First-principles data

- Ni2Cu4Al intermetallic (space group R3m, no. 160), ε_biax = -0.8% in the (0001) plane: DFT (PBEsol) electronic density of states near the Fermi level (within about 0.2 eV) 0.636 states/eV per atom, highest spin magnetic moment among all atomic sites 0.270 Bohr magnetons, E_strained − E_unstrained 1.567 meV/atom, mean biaxial stress (tension positive) -2.749 GPa
- Sr2Pd3MgBi4 intermetallic (space group P-4m2, no. 115): DFT (PBEsol) (remark: doubtful) electronic density of states near the Fermi level (within about 0.2 eV) 0.337 states/eV per atom
- W4AlGeC2 (space group P-6m2, no. 187): SCAN electronic density of states near the Fermi level (within about 0.2 eV) 0.522 states/eV per atom
- V2MnAl (space group P42/mmc), on the lattice of V2MoAl: DFT-LDA electronic density of states near the Fermi level (within about 0.2 eV) 0.734 states/eV per atom
- MnCu4Hg5 intermetallic (space group P4/mmm, no. 123), +2.4% biaxial strain parallel to (001), zero out-of-plane strain: OFR2 electronic density of states near the Fermi level (within about 0.2 eV) 0.331 states/eV per atom, spin polarization near the Fermi level -14.27 %, highest spin magnetic moment among all atomic sites 4.061 Bohr magnetons
- Rh2CoSb (space group I4/mmm): WC electronic density of states near the Fermi level (within about 0.2 eV) 0.526 states/eV per atom, mean Fermi velocity ⟨v_F⟩ 3.934 10⁵ m/s, spin polarization near the Fermi level -18.39 %, highest spin magnetic moment among all atomic sites 1.570 Bohr magnetons, E_MAE (easy axis > 0) 0.139 meV/atom, K_MCA (> 0 for an easy axis) 1.552 MJ/m³ [observed: ordered moment = 2.24 μB (tetragonal D022 Heusler, single crystal, for Co, 10 K, single-crystal neutron diffraction)]
- rutile MoO2 (space group P42/mnm), +1.5% biaxial strain in the (110) plane: DFT (PBEsol) electronic density of states near the Fermi level (within about 0.2 eV) 0.413 states/eV per atom, spin polarization near the Fermi level 39.83 %, highest spin magnetic moment among all atomic sites 1.309 Bohr magnetons, E_strained − E_unstrained 8.319 meV/atom, mean biaxial stress (tension positive) 8.135 GPa
- Zr5Te4 (zirconium telluride) (space group I4/m, no. 87), ε_biax = +1.6% in the (001) plane: DFT-LDA electronic density of states near the Fermi level (within about 0.2 eV) 0.665 states/eV per atom
- Cd4SnTe5 (space group R-3m): DFT (r2SCAN) electronic density of states near the Fermi level (within about 0.2 eV) 0.144 states/eV per atom
- ScPt6Ag (space group P4/mmm), +1.6% biaxial strain in the (001) plane, other dimensions held: DFT (r2SCAN) electronic density of states near the Fermi level (within about 0.2 eV) 0.949 states/eV per atom, E_strained − E_unstrained 11.30 meV/atom, mean biaxial stress (tension positive) 6.846 GPa
- BaLuCuFeO5 (space group P4mm, no. 99), uniaxially strained by -0.75% along [110]: DFT (PBEsol) (remark: not the ground state) electronic density of states near the Fermi level (within about 0.2 eV) 0.260 states/eV per atom, spin polarization near the Fermi level -18.02 %, highest spin magnetic moment among all atomic sites 3.406 Bohr magnetons, E_strained − E_unstrained 0.618 meV/atom, uniaxial stress (tension positive) -2.111 GPa
- PdAg2Se (palladium silver selenide) (space group Cmcm, no. 63), in the PdAg2S lattice: DFT (r2SCAN) electronic density of states near the Fermi level (within about 0.2 eV) 0.117 states/eV per atom
- Mg2RuCu intermetallic (space group P4/mmm, no. 123), ε_biax = +3% in the (110) plane: HISS electronic density of states near the Fermi level (within about 0.2 eV) 0.310 states/eV per atom, mean Fermi velocity ⟨v_F⟩ 5.879 10⁵ m/s, E_strained − E_unstrained 15.11 meV/atom, mean biaxial stress (tension positive) 5.274 GPa
- Ni3Sb2 (space group Ibam): DFT (r2SCAN) electronic density of states near the Fermi level (within about 0.2 eV) 0.452 states/eV per atom
- NaUO4 (sodium uranium oxide) (space group R-3m, no. 166), ε_biax = +3.6% in the (0001) plane: DFT (r2SCAN) electronic density of states near the Fermi level (within about 0.2 eV) 0.412 states/eV per atom, mean biaxial stress (tension positive) 8.717 GPa
- Cu3AlTe4 (copper aluminum telluride) (space group I-42m, no. 121): DFT (PBEsol) electronic density of states near the Fermi level (within about 0.2 eV) 0.588 states/eV per atom